[r²SCAN] Ga1 Pb1 Ti4 [P-6m2, #187]: frequency of the lowest Γ-point optical mode (negative values denote imaginary frequencies) = 63.21 cm^-1
[r²SCAN] Ga1 S1 [Pnnm, #58], -1% [100] uniaxial strain: frequency of the lowest Γ-point optical mode (negative values denote imaginary frequencies) = 67.55 cm^-1, relative permittivity ε_r (electronic contribution, averaged over directions) = 6.364, long-wavelength index of refraction (isotropic average) = 2.523 [expt.: Ga1 S1 (P63/mmc): electronic permittivity 7.2 (in the basal plane, at 295 K, by far-infrared transmission, on a single crystal); unstrained Ga1 S1 (P63/mmc): refractive index 2.715 (at 633 nm)]
[GFN1-xTB (tight binding)] Al1 As1 Ga1 P1 [R3m, #160], -3% uniaxial deformation along [0001], cell otherwise fixed: frequency of the lowest Γ-point optical mode (negative values denote imaginary frequencies) = 53.81 cm^-1
[GGA-PBEsol] Ge5 Si2 Sn1 [Cmm2, #35], biaxial ε_∥ = +3%, (001) plane: frequency of the lowest Γ-point optical mode (negative values denote imaginary frequencies) = 66.55 cm^-1
[r²SCAN] inverse Heusler Mn2RuSn [F-43m, #216], biaxial ε_∥ = -1%, (111) plane: frequency of the lowest Γ-point optical mode (negative values denote imaginary frequencies) = 146.2 cm^-1
[HSE] Cu1 Ir1 Mg4 [I422, #97]: frequency of the lowest Γ-point optical mode (negative values denote imaginary frequencies) = 96.42 cm^-1
[rVV10] Se1 Sn1 [P3m1, #156], biaxial ε_∥ = +2.4%, (0001) plane (remark: doubtful: it relaxed to a cell whose proportions differ from the given one's by over 8%): frequency of the lowest Γ-point optical mode (negative values denote imaginary frequencies) = 123.6 cm^-1
[r²SCAN+D3(BJ)] Bi1 F12 Mg1 Sb1 [P1, #1], +3% biaxial strain in (001), no Poisson relaxation: frequency of the lowest Γ-point optical mode (negative values denote imaginary frequencies) = 67.54 cm^-1
[r²SCAN] Fe5 W3 [P4/mmm, #123], pressure: 3 GPa: frequency of the lowest Γ-point optical mode (negative values denote imaginary frequencies) = 83.21 cm^-1
[r²SCAN] BaYCuSe3 [Cmcm]: frequency of the lowest Γ-point optical mode (negative values denote imaginary frequencies) = 49.84 cm^-1, relative permittivity ε_r (electronic contribution, averaged over directions) = 6.689, long-wavelength index of refraction (isotropic average) = 2.586
[optB88-vdW] Pb3 Se1 Sn1 Te3 [P4/mmm, #123], biaxial ε_∥ = +1%, (001) plane: frequency of the lowest Γ-point optical mode (negative values denote imaginary frequencies) = -60.80 cm^-1
[GGA-PBEsol] Hf1 N2 Nb1 [P-3m1, #164]: frequency of the lowest Γ-point optical mode (negative values denote imaginary frequencies) = 99.93 cm^-1, phonon-induced electrical resistivity parallel to the basal plane at room temperature = 62.00 uOhm cm, c-axis resistivity due to electron-phonon scattering at room temperature = 39.33 uOhm cm, λ = 0.513, mean free path l_e of conduction electrons at room temperature = 4.422 nm
[LDA] Ba1 Si2 [P6/mmm, #191]: frequency of the lowest Γ-point optical mode (negative values denote imaginary frequencies) = -80.86 cm^-1
[SevenNet-l3i5+D3(BJ) (machine-learned potential)] Al4 C1 O4 [I-4, #82]: frequency of the lowest Γ-point optical mode (negative values denote imaginary frequencies) = 239.4 cm^-1
[HSE] Ta5NbC4 [P4/m]: frequency of the lowest Γ-point optical mode (negative values denote imaginary frequencies) = 74.95 cm^-1
[HSEsol] inverse Heusler Mn2NiGa [F-43m]: frequency of the lowest Γ-point optical mode (negative values denote imaginary frequencies) = 147.5 cm^-1
[r²SCAN] Cr4 N1 [Cmmm, #65], pressure: 7.5 GPa (remark: doubtful): frequency of the lowest Γ-point optical mode (negative values denote imaginary frequencies) = -82.71 cm^-1
[GGA-PBEsol] La1 Pd2 Sb2 Sr1 [P-3m1, #164]: frequency of the lowest Γ-point optical mode (negative values denote imaginary frequencies) = 26.40 cm^-1
[CHGNet 0.3.0 (machine-learned potential)] Fe2Sb2O7 [C2/m] (remark: not the ground state; doubtful: it relaxed to a cell whose proportions differ from the given one's by over 8%): frequency of the lowest Γ-point optical mode (negative values denote imaginary frequencies) = -93.43 cm^-1
[GGA-PBEsol] Ca2AuN [R3m]: frequency of the lowest Γ-point optical mode (negative values denote imaginary frequencies) = 78.99 cm^-1
[r²SCAN] Cs2 F6 Mn1 V1 [Fm-3m, #225]: frequency of the lowest Γ-point optical mode (negative values denote imaginary frequencies) = 85.74 cm^-1
[PET-OMAD-S (machine-learned potential)] Cu1 O3 Sr2 [Immm, #71]: frequency of the lowest Γ-point optical mode (negative values denote imaginary frequencies) = 117.4 cm^-1
[GGA-PBEsol] AuHg2BSe2S2 [Pmn21]: frequency of the lowest Γ-point optical mode (negative values denote imaginary frequencies) = 26.87 cm^-1
[GGA-PBEsol] La2CrNiO6 [R-3]: frequency of the lowest Γ-point optical mode (negative values denote imaginary frequencies) = 53.19 cm^-1